Q: What does PET-MAD-S 1.6 (machine-learned potential) give for GaAl3BP5 [R3m, rhombohedral] ((10-10)-plane biaxial strain: +1%)?
A: The average volume per atom is 19 Å^3/atom.

Experiment gives unstrained TiO2 (Pnma) a volume of 11.43 Å³/atom (diffraction).
Q: What does r2SCAN+D3(BJ) give for ramsdellite titanium dioxide (-2.4% uniaxial strain parallel to [001])?
A: The average volume per atom is 11 Å^3/atom.

Q: What does r2SCAN+D3(BJ) give for C10H7I2NO3S [P-1, triclinic]?
A: The average volume per atom is 13 Å^3/atom.

Task: estimate the r2SCAN+D3(BJ) result for Bi2Sb2STe5 [R3m, rhombohedral] (+1% uniaxial strain parallel to [11-20]).
Answer: average volume per atom 32 Å^3/atom

Task: estimate the PET-OMat-S (machine-learned potential) result for TaWCo6 [Pmm2, orthorhombic] ((001)-plane biaxial strain: +1%).
Answer: average volume per atom 12 Å^3/atom

Task: estimate the DFT (PBEsol) result for Ta2WN3 [P3, trigonal] ((0001)-plane biaxial strain: -4.5%).
Answer: average volume per atom 10 Å^3/atom

Task: estimate the r2SCAN+D3(BJ) result for HfPt2SSe5 [Cm, monoclinic].
Answer: average volume per atom 22 Å^3/atom

Task: estimate the vdW-DF2 result for scandium(III) sulfide [R-3m, rhombohedral].
Answer: average volume per atom 23 Å^3/atom

Q: What does BEEF-vdW give for BiMoN3 [Ama2, orthorhombic]?
A: The average volume per atom is 16 Å^3/atom.

Task: estimate the PET-OMat-S (machine-learned potential) result for Ni4InSn2Sb [Pmm2, orthorhombic].
Answer: average volume per atom 17 Å^3/atom

Q: What does r2SCAN meta-GGA give for Sn3Ge7 [I-4m2, tetragonal]?
A: The average volume per atom is 26 Å^3/atom.

In the lab, unstrained Cu2As2O7 (C2/c) shows a volume of 12.40 Å³/atom (293 K, diffraction).
Task: estimate the DFT (PBEsol) result for thortveitite-type copper pyroarsenate (-1.6% uniaxial strain parallel to [001]).
Answer: average volume per atom 12 Å^3/atom

When SnSe2 (P-3m1) at ambient pressure is measured, the volume is 25.64 Å³/atom (diffraction).
Task: estimate the vdW-DF-cx result for tin diselenide [R3m, rhombohedral] (at 0.5 GPa).
Answer: average volume per atom 25 Å^3/atom

Task: estimate the r2SCAN meta-GGA result for RbKPb2As2 [P3m1, trigonal].
Answer: average volume per atom 34 Å^3/atom

Q: What does HSE06 hybrid DFT give for Y4Pt3Ga [Pmm2]?
A: The average volume per atom is 23 Å^3/atom.

Q: What does DFT (PBEsol) give for Ca2ZrSnO6 [Pmm2, orthorhombic]?
A: The average volume per atom is 14 Å^3/atom.